## Ge5STe4 (Cm), neutral Ge vacancy (site 2 of 5), 30-atom cell
rev-vdW-DF2 results
theoretical widest gap near the Fermi level: 0.688 eV
theoretical gap between filled and empty levels: 0.000 eV

## monoclinic magnesium metasilicate (C2/m, No. 12)
DFT-PBEsol results
theoretical widest gap near the Fermi level: 4.538 eV
theoretical gap between filled and empty levels: 4.538 eV
measured: MgSiO3 (enstatite, Pbca): band gap = 8.8 eV (300 K, normal-incidence specular reflectance)

## GST-124, sheet
DFT-PBEsol results
theoretical widest gap near the Fermi level: 0.742 eV
theoretical gap between filled and empty levels: 0.742 eV

## trigonal ordered GaSe0.75S0.25 (P3m1, No. 156), gallium-site iron (Fe_{Ga}) (site 3 of 4), 1-in-16 doping, with -2.4% equibiaxial strain parallel to (0001)
PBE+rVV10L results
remark: doubtful: the moment doesn't fit the electron count, so bands are partly filled on this k-mesh
theoretical widest gap near the Fermi level: 0.278 eV
theoretical gap between filled and empty levels: 0.000 eV

## ThOSe (P4/nmm)
DFT (LDA) results
theoretical widest gap near the Fermi level: 0.699 eV
theoretical gap between filled and empty levels: 0.699 eV
measured: band gap = 1.65 eV (single crystal, single-crystal optical absorption)

## rhombohedral diantimony trisulfide (R-3m, No. 166), neutral missing antimony atom (v_{Sb}), biaxially strained by -0.5% in the (0001) plane, cell of 35 atoms
r2SCAN+D4 results
theoretical widest gap near the Fermi level: 0.655 eV
theoretical gap between filled and empty levels: 0.000 eV
measured: undoped Sb2S3 (Pnma): band gap = 1.62 eV

## CuAu-ordered AlGaN2 (P-4m2), Ge substituting for N, 1 in 16
DFT-PBE results
theoretical widest gap near the Fermi level: 0.868 eV
theoretical gap between filled and empty levels: 0.000 eV

## trigonal ordered Ga0.625Al0.375As (P3m1, No. 156)
HSE06@PBE results
theoretical widest gap near the Fermi level: 1.521 eV
theoretical gap between filled and empty levels: 1.521 eV

## Si2SnGe (Pmm2)
DFT-r2SCAN results
theoretical widest gap near the Fermi level: 0.429 eV
theoretical gap between filled and empty levels: 0.429 eV

## TaNbWSe4S2, neutral S vacancy (next to 2 Ta and 1 W) in a sheet, 27-atom cell
DFT-PBE results
theoretical widest gap near the Fermi level: 1.008 eV
theoretical gap between filled and empty levels: 0.144 eV

## BiSb3Se2Te4, sheet
HSEsol results
theoretical widest gap near the Fermi level: 1.002 eV
theoretical gap between filled and empty levels: 1.002 eV

## rhombohedral ordered GaTe0.5Se0.5 (R3m, No. 160), with -1% equibiaxial strain parallel to (0001) in the ordered crystal's frame
optB88-vdW results
theoretical widest gap near the Fermi level: 0.397 eV
theoretical gap between filled and empty levels: 0.397 eV
measured: GaTe0.5Se0.5 (alloy, monoclinic, C2/m): band gap = 1.8 eV (nanostructure, photoluminescence)

## monoclinic Na9PSb2 (C2/m, No. 12)
DFT-HSE06 results
theoretical widest gap near the Fermi level: 1.114 eV
theoretical gap between filled and empty levels: 1.114 eV

## monoclinic Al2B3GaN6 (Cm, No. 8), neutral missing nitrogen atom (v_{N}) (next to 2 Al and 2 B), 36-atom supercell
HSE06@PBE results
theoretical widest gap near the Fermi level: 1.632 eV
theoretical gap between filled and empty levels: 1.146 eV
net spin moment of the cell: 1 μB
largest spin moment on one atom: 0.078 μB

## trigonal CdSe3Zn2 (P3m1, No. 156), neutral missing selenium atom (v_{Se}) (next to 3 Cd and 1 Zn), 24-atom supercell
DFT-PBE results
theoretical widest gap near the Fermi level: 1.217 eV
theoretical gap between filled and empty levels: 1.217 eV

## ZrO2 (P42/nmc), neutral Zr interstitial, 24-atom cell
PBE0@PBE results
theoretical widest gap near the Fermi level: 3.122 eV
theoretical gap between filled and empty levels: 2.447 eV
measured: undoped ZrO2 (tetragonal, P42/nmc): band gap = 5.8 eV